CuAu-ordered GaAlAs<sub>2</sub> [P-4m2, tetragonal], substitutional Ge impurity at the As site, 1 in 16 by LDA => a 3.989 Å, unit-cell parameter c 5.634 Å, mean dopant-site bond length (CN = 4) 2.415 Å, relative variation of the volume per atom 0.238 %
(11-20)-oriented HfSiC<sub>2</sub> surface [P3m1, trigonal], 8.4 Å film by HSE06@PBE => calculated VBM–CBM gap 1.98 eV
MgSnN<sub>2</sub> [R3m, rhombohedral] by PBE+D3 => calculated largest spacing between adjacent energy levels near the Fermi level 0.235 eV, calculated occupied-unoccupied gap 0.000 eV [measured: MgSnN2 (alloy, Fm-3m): band gap 2.3 eV]
Sn<sub>2</sub>GeSi [P3m1, trigonal] by PBEsol => near-Fermi-level density of states (DOS, window half-width ≈ 0.4 eV) 0.157 states/eV per atom
TaNbCo<sub>6</sub> [P4/mmm, tetragonal], substitutional Cu impurity at the Co site (next to 8 Co and 4 Ta), 16.7% Cu by PBE => net spin magnetic moment per cell 0.950 Bohr magnetons, largest atomic spin magnetic moment 0.437 Bohr magnetons
BiS2 [C2/m], (001) surface, 4.4 Å film by PBE0@PBE => IP 6.37 eV
CoNiB [Ima2], (010) surface, 4.9 Å film by PBE => magnetization M 0.26 Bohr magnetons per atom
MgSiO<sub>3</sub> [C2/m, monoclinic] by MACE-MPA-0 (machine-learned potential) => volume 9.4 Å3/atom [measured: MgSiO3 (Pbca): volume 10.43 Å³/atom (diffraction)]
SnGeSSe [Pmc2<sub>1</sub>, orthorhombic], freestanding sheet, 1 layer by PBE => reciprocal of the direction-averaged inverse hole effective mass 0.348 m_0
WMoCuAl<sub>5</sub> [P4/mmm, tetragonal], substitutional Pt impurity at the Cu site, 1 in 4 by PBE => a 3.806 Å, unit-cell parameter c 8.245 Å, mean dopant-site bond length (CN = 12) 2.744 Å, relative variation of the volume per atom 0.959 %
Ga<sub>4</sub>AlP<sub>4</sub>As [Cm, monoclinic] by PET-OMat-S+D3(BJ) (machine-learned potential) => G<sub>Hill</sub> 47.68 GPa, modulus of elasticity (Hill average) 119.2 GPa, Poisson's ratio (Hill) 0.250, H<sub>V</sub> (empirical estimate) 7.199 GPa, v<sub>L</sub> (polycrystal) 5.942 km s⁻¹, v<sub>t</sub> (polycrystal) 3.430 km s⁻¹
(001)-oriented WMo<sub>2</sub>Si<sub>6</sub> surface [C222, orthorhombic], 6.6 Å film by rSCAN => electron work function 4.29 eV